DFT (PBEsol) gives MnP-type NiGe (-1% biaxial strain in the (001) plane) a longest distance from Ge to its first shell of neighbours of 2.490 Å and a strain normal to the (001) plane of 1.346 %.

DFT (PBEsol) predicts that Zr3NbO8 (R-3m) has a volume of 10.7 Å³/atom.

DFT (PBEsol) predicts that Ag2InGe (Fm-3m) (remark: without LO-TO splitting) has a highest zone-center phonon of 116 cm-1.

PET-OMat-S (machine-learned potential) predicts that tetragonal YRu2P2 (I4/mmm) has a volume of 15.7 Å³/atom.

SevenNet-l3i5 (machine-learned potential) gives hexagonal RuMoCN (P63mc) a volume of 10.8 Å³/atom.

rigid-ion Morse (force field) gives orthorhombic ordered Ge0.5Si0.5O2 (Cmmm) (+2.4% uniaxial strain along [100], other dimensions held) an energy relative to the unstrained cell of 6.811 meV/atom and a uniaxial stress, positive in tension of 9.828 GPa.

DFT (PBE) predicts that orthorhombic FeNiB2 (Amm2) (+1.5% uniaxial strain along [100]) has a longest distance from Fe to its first shell of neighbours of 2.163 Å and a mean transverse strain of -0.517 %.

DFT (PBE) predicts that PtIn2 (I4/mcm) (on the lattice of PtTl2) has a shear modulus (Hill average) of 20.36 GPa, a Young's modulus (Hill average) of 53.29 GPa, an elastic constant C11 of 77.92 GPa, an elastic constant C12 of 28.86 GPa, an elastic constant C13 of 19.92 GPa and an elastic constant C33 of 131.3 GPa.

GLLB-SC predicts that tetragonal TiSiO4 (I41md) (+1.5% biaxial strain in the (100) plane, other dimensions held) has a hole mass (harmonic mean over directions) of 1.794 m_e.

r²SCAN+D3(BJ) gives monoclinic BiBr (C2/m) (on the lattice of BiI) an electron effective mass of 0.25 m_e.

HSE06@PBE predicts that orthorhombic Ge2Si (Imma) has a calculated band gap of 0.98 eV.

r2SCAN meta-GGA gives rhombohedral ZrSiC2 (R3m) a static dielectric constant of 18.3.

PET-OMat-S (machine-learned potential) predicts that orthorhombic AgNiCu2Al4 (Pmmm) (+3% biaxial strain in the (001) plane) has a volume of 13.8 Å³/atom.

DFT (PBEsol) gives Mg2Cd3O5 (Imm2) (remark: doubtful) a hole mass (harmonic mean over directions) of 0.560 m_e.

PBE+D3(BJ) gives trigonal ZrTe2 (P-3m1) (+2% biaxial strain in the (0001) plane, other dimensions held) a density of states within about 0.2 eV of the Fermi level of 0.317 states/eV per atom, a mean Fermi velocity of 4.838 10⁵ m/s, an energy relative to the unstrained cell of 5.533 meV/atom and a mean in-plane stress, positive in tension of 1.668 GPa.

LAK gives GaAlN2 (P3m1) (-1.5% uniaxial strain along [1-100]) a volume of 11.0 Å³/atom.

GW (G₀W₀@PBE) gives Mo2S3Te (P3m1) a calculated band gap of 0.78 eV.

PBE0@PBE gives rhombohedral RbSbF6 (R-3) a calculated band gap of 8.27 eV.

SevenNet-0 (machine-learned potential) predicts that hexagonal ZrN (P63/mmc) (+1% uniaxial strain along [0001]) has a volume of 12.7 Å³/atom. Measurements on unstrained ZrN (Fm-3m) find a volume of 11.99 Å³/atom (diffraction).

PET-OMAD-S (machine-learned potential) predicts that B2 LuIr has a volume of 18.3 Å³/atom. Experiment gives it a volume of 18.46 Å³/atom (diffraction).

DFT-LDA gives LiAuF6 (R-3) (-0.8% biaxial strain in the (0001) plane) (remark: without LO-TO splitting) a highest zone-center phonon of 629 cm-1.

SCAN predicts that MnCoS (F-43m) has a density of states within about 0.2 eV of the Fermi level of 0.644 states/eV per atom, a mean Fermi velocity of 2.593 10⁵ m/s, a spin polarisation near the Fermi level of 100 % and a largest spin moment on one atom of 3.624 μB.

SevenNet-l3i5 (machine-learned potential) gives cubic TiVC2 (Fd-3m) a shear modulus (Hill average) of 157.1 GPa, a Young's modulus (Hill average) of 392.9 GPa, a highest zone-centre vibration of the computed cell of 753.1 cm⁻¹, an energy relative to the R-3m order of 3.154 meV/atom, a Poisson's ratio (Hill average) of 0.251 and a longitudinal speed of sound in a polycrystal of 9.407 km/s.

r2SCAN meta-GGA gives cubic Ta4Al3Ru (Im-3m) a density of states within about 0.2 eV of the Fermi level of 0.868 states/eV per atom.